Calculated properties

- monoclinic Ni₄CoFe (space group Pm): EAM (force field) cell volume per atom 11 Å³/atom
- tetragonal NiHf₂Si₂ (space group P4/mbm): r2SCAN meta-GGA density of states N(E) averaged over approximately EF ± 0.4 eV 0.354 states/eV per atom, polycrystalline shear modulus in the Voigt-Reuss-Hill approximation 102.1 GPa, E_Hill 255.0 GPa, elastic stiffness c11 258.4 GPa, elastic stiffness c12 113.8 GPa, elastic stiffness c13 126.5 GPa
- tetragonal Sc₅As₄S (space group I4/m), point defect P(As), 1-in-16 replacement: DFT (PBEsol) energy of substitution -0.3 eV
- HfNbO4 (space group P-421m): PBEsol+DMFT largest long-lived d-shell local moment in the paramagnetic state 0.661 Bohr magnetons, largest instantaneous d-shell magnetic moment 1.488 Bohr magnetons
- Mg2Cd2S2TeSe (space group Pm): r2SCAN meta-GGA electron effective mass m* 0.20 m_e
- tetragonal HgBa₂ (space group I4/mmm), point defect In(Hg), 1-in-9 replacement: HSE06 hybrid DFT density of states N(E) averaged over approximately EF ± 0.4 eV 0.799 states/eV per atom
- LaZrTaN3 (space group P21/m): AM05 density of states N(E) averaged over approximately EF ± 0.4 eV 0.326 states/eV per atom
- monoclinic ordered WS₀.₅Te₁.₅ (space group Pm): r²SCAN+D3(BJ) unit cell dimension a 6.138 Å, length of lattice vector b 3.407 Å, c lattice constant 14.21 Å, theoretical density 8.767 g/cm³, average nearest-neighbour interatomic distance 2.608 Å, lattice angle β of the conventional cell 94.06 deg
- rutile IrO₂, point defect Nb(Ir), 1-in-8 replacement: HSE06 hybrid DFT (remark: doubtful: it includes the strain energy of another functional's geometry) energy of substitution -6.3 eV
- rhombohedral Hg₂Cd₃S₂Se₃ (space group R3m): HSE06 hybrid DFT formation energy per atom -0.6 eV/atom
- cubic TiZrBa₂O₆ (space group Fm3̄m), point defect Cuᵢ[0], 30-atom simulation cell: HSE06 hybrid DFT (remark: doubtful: a missing or small moment may come from starting with too little spin, or none) computed maximum bandgap in the neighbourhood of the Fermi energy 2.908 eV, computed energy gap between occupied and unoccupied states 0.000 eV [observed: undoped TiZrBa2O6 (alloy, Pm-3m): band gap = 3.3 eV (diffuse reflectance)]
- ScHf2Zr4Ti (space group P4/mmm), Pb substituting for Ti, 1 in 4: SOGGA density of states N(E) averaged over approximately EF ± 0.4 eV 1.384 states/eV per atom